Computed values

| Crystal | System | Functional | Remark | Maximum local spin moment [μ_B] | Total energy per atom referenced to zero strain [meV/atom] | ⟨σ∥⟩ (tension positive) [GPa] | experiment |
|---|---|---|---|---|---|---|---|
| olivine lithium iron phosphate | +1.6% biaxial strain in the (100) plane | GGA-PBE | not the ground state | 3.604 | 2.449 | 2.560 | unstrained LiFePO4 (olivine, orthorhombic, Pnma): ordered moment = 4.09 μB (for Fe, quoted from earlier work) |